Simulation summary

| compound | symmetry | system | observed | method | result |
|---|---|---|---|---|---|
| Y4In3GaSe2 | Pm | +2.4% uniaxial strain along [010] | - | DFT (r2SCAN) | density of states within about 0.2 eV of the Fermi energy 0.215 states/eV per atom; strain energy per atom 4.410 meV/atom; uniaxial stress (+ tensile, − compressive) 2.378 GPa |
| MoSnS3Te | P3m1 | - | - | revTPSS | density of states within about 0.2 eV of the Fermi energy 0.127 states/eV per atom |
| LaYC4 | Cmmm | - | - | PBEsol+SOC | density of states within about 0.2 eV of the Fermi energy 0.296 states/eV per atom |
| cubic perovskite strontium ferrate(IV) | Pm-3m | +1.5% (110) biaxial strain | SrFeO3 (Pm-3m): ordered moment 2.96 μB (for Fe, at 2 K, by neutron diffraction, on a single crystal) | DFT (r2SCAN) | density of states within about 0.2 eV of the Fermi energy 0.150 states/eV per atom; spin polarisation near the Fermi level 28.20 %; largest on-site spin moment 3.336 Bohr magnetons; strain energy per atom 5.107 meV/atom; mean in-plane normal stress in the tension-positive convention 4.828 GPa |